Cl10 Cu3 K4 (space group I4/mmm, No. 139); DFT-r2SCAN (remark: metallic, and in good metals electrons carry most of the heat); bulk-to-shear modulus ratio 2.36; longitudinal wave velocity 4.25 km/s; S-wave velocity V<sub>S</sub> 2.21 km/s; average sound velocity 2.47 km/s; T<sub>Debye</sub> 257 K; minimum phonon thermal conductivity 0.59 W/m-K
RhPd3Si4 (space group Pm); DFT-r2SCAN (remark: metallic, and in good metals electrons carry most of the heat); bulk-to-shear modulus ratio 2.30; longitudinal wave velocity 6.02 km/s; S-wave velocity V<sub>S</sub> 3.16 km/s; average sound velocity 3.53 km/s; T<sub>Debye</sub> 431 K; minimum phonon thermal conductivity 1.2 W/m-K
B1 Pd6 Si1 Sr2 (space group R-3m, No. 166); DFT-r2SCAN (remark: metallic, and in good metals electrons carry most of the heat); bulk-to-shear modulus ratio 3.24; longitudinal wave velocity 4.51 km/s; S-wave velocity V<sub>S</sub> 2.11 km/s; average sound velocity 2.37 km/s; T<sub>Debye</sub> 269 K; minimum phonon thermal conductivity 0.70 W/m-K
iron(II) sulfide (FeS) (space group Cmme, No. 67); r2SCAN+rVV10; bulk-to-shear modulus ratio 1.48; longitudinal wave velocity 3.95 km/s; S-wave velocity V<sub>S</sub> 2.36 km/s; average sound velocity 2.61 km/s; T<sub>Debye</sub> 294 K; minimum phonon thermal conductivity 0.69 W/m-K; vs experiment: FeS (tetragonal anti-PbO type, P4/nmm): Debye temperature 257 K (single crystal, calorimetric, relaxation calorimetry)
Mg4RuPtGe2 (space group P-6m2); DFT-r2SCAN (remark: metallic, and in good metals electrons carry most of the heat); bulk-to-shear modulus ratio 1.72; longitudinal wave velocity 5.26 km/s; S-wave velocity V<sub>S</sub> 3.01 km/s; average sound velocity 3.34 km/s; T<sub>Debye</sub> 383 K; minimum phonon thermal conductivity 0.93 W/m-K
Mn1 Na1 O4 V1 (space group Pnma, No. 62); r2SCAN+U; bulk-to-shear modulus ratio 2.35; longitudinal wave velocity 6.03 km/s; S-wave velocity V<sub>S</sub> 3.14 km/s; average sound velocity 3.51 km/s; T<sub>Debye</sub> 452 K; minimum phonon thermal conductivity 1.3 W/m-K
La5Pt2As (space group I4/mcm); DFT-r2SCAN (remark: metallic, and in good metals electrons carry most of the heat); bulk-to-shear modulus ratio 3.35; longitudinal wave velocity 3.05 km/s; S-wave velocity V<sub>S</sub> 1.41 km/s; average sound velocity 1.59 km/s; T<sub>Debye</sub> 155 K; minimum phonon thermal conductivity 0.35 W/m-K
Nb3GeC (space group Cmcm); DFT-r2SCAN (remark: metallic, and in good metals electrons carry most of the heat); bulk-to-shear modulus ratio 1.98; longitudinal wave velocity 6.71 km/s; S-wave velocity V<sub>S</sub> 3.68 km/s; average sound velocity 4.10 km/s; T<sub>Debye</sub> 498 K; minimum phonon thermal conductivity 1.3 W/m-K
Ge6 La2 Mn6 Sr1 (space group I4/mmm, No. 139); DFT-r2SCAN (remark: metallic, and in good metals electrons carry most of the heat); bulk-to-shear modulus ratio 1.36; longitudinal wave velocity 4.76 km/s; S-wave velocity V<sub>S</sub> 2.90 km/s; average sound velocity 3.20 km/s; T<sub>Debye</sub> 352 K; minimum phonon thermal conductivity 0.80 W/m-K
La2Ni4InAl (space group P-3m1); DFT-r2SCAN (remark: metallic, and in good metals electrons carry most of the heat); bulk-to-shear modulus ratio 2.54; longitudinal wave velocity 4.17 km/s; S-wave velocity V<sub>S</sub> 2.12 km/s; average sound velocity 2.37 km/s; T<sub>Debye</sub> 263 K; minimum phonon thermal conductivity 0.65 W/m-K
Sc1 Si2 Y1 (space group Amm2, No. 38); DFT-r2SCAN (remark: metallic, and in good metals electrons carry most of the heat); bulk-to-shear modulus ratio 1.40; longitudinal wave velocity 6.98 km/s; S-wave velocity V<sub>S</sub> 4.22 km/s; average sound velocity 4.67 km/s; T<sub>Debye</sub> 512 K; minimum phonon thermal conductivity 1.2 W/m-K
Sr3MgPdO6 (space group R-3c); DFT-r2SCAN; bulk-to-shear modulus ratio 1.73; longitudinal wave velocity 6.17 km/s; S-wave velocity V<sub>S</sub> 3.53 km/s; average sound velocity 3.92 km/s; T<sub>Debye</sub> 491 K; minimum phonon thermal conductivity 1.3 W/m-K
C2 Mo1 Ti2 (space group C2/m, No. 12); DFT-r2SCAN (remark: metallic, and in good metals electrons carry most of the heat); bulk-to-shear modulus ratio 1.99; longitudinal wave velocity 7.36 km/s; S-wave velocity V<sub>S</sub> 4.04 km/s; average sound velocity 4.50 km/s; T<sub>Debye</sub> 588 K; minimum phonon thermal conductivity 1.7 W/m-K
dinickel germanide (Ni<sub>2</sub>Ge) (space group P4/nmm, No. 129); DFT-r2SCAN (remark: metallic, and in good metals electrons carry most of the heat); bulk-to-shear modulus ratio 8.35; longitudinal wave velocity 4.90 km/s; S-wave velocity V<sub>S</sub> 1.58 km/s; average sound velocity 1.79 km/s; T<sub>Debye</sub> 233 K; minimum phonon thermal conductivity 0.85 W/m-K
Ba1 Ca1 Sr2 (space group Pmm2, No. 25); DFT-r2SCAN (remark: metallic, and in good metals electrons carry most of the heat); bulk-to-shear modulus ratio 2.27; longitudinal wave velocity 2.64 km/s; S-wave velocity V<sub>S</sub> 1.39 km/s; average sound velocity 1.56 km/s; T<sub>Debye</sub> 122 K; minimum phonon thermal conductivity 0.21 W/m-K
Ca2 Cu1 Si1 (space group P2<sub>1</sub>/m, No. 11); DFT-r2SCAN (remark: metallic, and in good metals electrons carry most of the heat); bulk-to-shear modulus ratio 1.59; longitudinal wave velocity 5.15 km/s; S-wave velocity V<sub>S</sub> 3.01 km/s; average sound velocity 3.34 km/s; T<sub>Debye</sub> 344 K; minimum phonon thermal conductivity 0.74 W/m-K
C<sub>10</sub>H<sub>12</sub>CdN<sub>4</sub>O<sub>4</sub> (space group P-1, No. 2); r2SCAN+rVV10; bulk-to-shear modulus ratio 1.96; longitudinal wave velocity 3.91 km/s; S-wave velocity V<sub>S</sub> 2.15 km/s; average sound velocity 2.40 km/s; T<sub>Debye</sub> 330 K; minimum phonon thermal conductivity 0.98 W/m-K
Cu2 Pd1 Pt9 (space group P4/mmm, No. 123); DFT-r2SCAN (remark: metallic, and in good metals electrons carry most of the heat); bulk-to-shear modulus ratio 3.14; longitudinal wave velocity 4.34 km/s; S-wave velocity V<sub>S</sub> 2.05 km/s; average sound velocity 2.31 km/s; T<sub>Debye</sub> 281 K; minimum phonon thermal conductivity 0.78 W/m-K
Ag1 Au4 (space group I4/m, No. 87); DFT-r2SCAN (remark: metallic, and in good metals electrons carry most of the heat); bulk-to-shear modulus ratio 5.99; longitudinal wave velocity 3.20 km/s; S-wave velocity V<sub>S</sub> 1.18 km/s; average sound velocity 1.34 km/s; T<sub>Debye</sub> 154 K; minimum phonon thermal conductivity 0.46 W/m-K
IrZn13 (space group C2/m); DFT-r2SCAN (remark: metallic, and in good metals electrons carry most of the heat); bulk-to-shear modulus ratio 2.30; longitudinal wave velocity 4.46 km/s; S-wave velocity V<sub>S</sub> 2.34 km/s; average sound velocity 2.62 km/s; T<sub>Debye</sub> 321 K; minimum phonon thermal conductivity 0.86 W/m-K
C5 Sc7 (space group C2/m, No. 12); DFT-r2SCAN (remark: metallic, and in good metals electrons carry most of the heat); bulk-to-shear modulus ratio 2.74; longitudinal wave velocity 7.26 km/s; S-wave velocity V<sub>S</sub> 3.60 km/s; average sound velocity 4.04 km/s; T<sub>Debye</sub> 496 K; minimum phonon thermal conductivity 1.4 W/m-K
alpha-thorium disilicide; DFT-r2SCAN (remark: metallic, and in good metals electrons carry most of the heat); bulk-to-shear modulus ratio 2.47; longitudinal wave velocity 4.69 km/s; S-wave velocity V<sub>S</sub> 2.41 km/s; average sound velocity 2.70 km/s; T<sub>Debye</sub> 293 K; minimum phonon thermal conductivity 0.71 W/m-K
NaLa(SeO3)2 (space group P21/c); DFT-r2SCAN; bulk-to-shear modulus ratio 1.89; longitudinal wave velocity 4.46 km/s; S-wave velocity V<sub>S</sub> 2.48 km/s; average sound velocity 2.76 km/s; T<sub>Debye</sub> 336 K; minimum phonon thermal conductivity 0.87 W/m-K
Bi2 Ge3 Te6 (space group R3m, No. 160); r2SCAN+rVV10 (remark: metallic, and in good metals electrons carry most of the heat); bulk-to-shear modulus ratio 1.50; longitudinal wave velocity 2.97 km/s; S-wave velocity V<sub>S</sub> 1.76 km/s; average sound velocity 1.95 km/s; T<sub>Debye</sub> 186 K; minimum phonon thermal conductivity 0.37 W/m-K